Formula	Symmetry	measured	Method	Remark	Result
Bi2Ge3O9	No. 176	-	r²SCAN	-	calculated band gap 3.71 eV
Ba3Bi2TeO9	No. 165	-	r²SCAN+rVV10	-	cohesive energy 4.84 eV per atom
m-Li2ZrO3	-	formation enthalpy = -1777 kJ/mol, or -3.069 eV/atom (298.15 K, isoperibol solution calorimetry)	GGA-PBEsol	-	formation enthalpy -2.79 eV per atom
orthorhombic PdS2	Pbca	formation enthalpy = -78.21 kJ/mol (298 K, experimental value quoted from the compilation of Kubaschewski et al.)	B3LYP	it relaxed far from the starting structure	formation enthalpy -0.39 eV per atom
CdCr2Se4 spinel	-	saturation moment per atom = 0.849 μB (spinel, single crystal, 4.2 K, flux grown)	optB88-vdW	-	magnetic moment 0.86 μ_B/atom
MnP-type NiSi	No. 62	a = 5.175, b = 3.332, c = 5.609 Å (diffraction, on the paper's own axes)	r²SCAN0	-	unit-cell parameter a 5.062 Å; unit-cell edge length b 3.336 Å; c 5.477 Å
Rb2CuVS4	No. 70	a = 5.448, b = 13.31, c = 23.431 Å (X-ray diffraction, on the paper's own axes)	revPBE+D3	-	unit-cell parameter a 5.388 Å; unit-cell edge length b 13.195 Å; c 23.081 Å
PtHg2	No. 123	formation enthalpy = -44.4 kJ/mol (quoted)	optB86b-vdW	-	formation enthalpy -0.04 eV per atom
NaBO2	No. 167	a = 11.925, c = 6.439 Å (X-ray diffraction)	r²SCAN	-	unit-cell parameter a 11.832 Å; c 6.339 Å
haydeeite (Cu3Mg(OH)6Cl2)	-	volume = 10.88 Å³/atom (293 K, diffraction)	rVV10	-	cell volume per atom 11.0 Å^3/atom
chalcopyrite AgInSe2	I-42d	formation enthalpy = -241.8 kJ/mol, or -0.6265 eV/atom	r²SCAN+rVV10	-	formation enthalpy -0.50 eV per atom
orthorhombic perovskite NdScO3	-	-	RPBE	-	K0 146 GPa
ZnCo2O4	No. 227	-	r²SCAN+D4	-	formation enthalpy -1.54 eV per atom
cubic Na2WO4	-	volume = 13.59 Å³/atom (298 K, diffraction)	r²SCAN+rVV10	-	cell volume per atom 13.2 Å^3/atom
MgO	Fm-3m	a = 4.211 Å (rock salt)	BEEF-vdW	-	unit-cell parameter a 4.275 Å
alpha-K2Hg3Sn2S8	-	-	HSEsol	-	calculated smallest valence-to-conduction band separation at the same k-point 2.91 eV
half-Heusler HfCoSb	-	a = 6.038 Å	AM05	-	unit-cell parameter a 5.984 Å
rocksalt CeS	-	a = 5.79 Å (cubic)	r²SCANh	-	unit-cell parameter a 5.808 Å
xenotime YPO4	-	-	SCAN	-	formation enthalpy -3.34 eV per atom
zircon-type TmPO4	-	volume = 11.62 Å³/atom (diffraction)	PBE+D3	-	cell volume per atom 11.6 Å^3/atom
chalcopyrite CdSiAs2	-	-	r²SCAN+D3	-	cell volume per atom 23.6 Å^3/atom
TbPO4	I41/amd	formation enthalpy = -1969 kJ/mol (powder, 298.15 K, oxide-melt solution calorimetry)	vdW-DF2	-	formation enthalpy -3.18 eV per atom
Li2In2GeSe6	Cc	-	HSE	-	formation enthalpy -0.81 eV per atom
CdI2-type TiCl2	No. 164	-	HSE06+D3	it relaxed far from the starting structure; in its own antiferromagnetic order	magnetic moment 0.00 μ_B/atom